According to DFT-HSE06, CsSnBrCl2 [P4/mmm] has a calculated band gap of 0.78 eV. As measured, CsSnBrCl2 (alloy, Pm-3m) has a band gap of 2.42 eV (diffuse reflectance).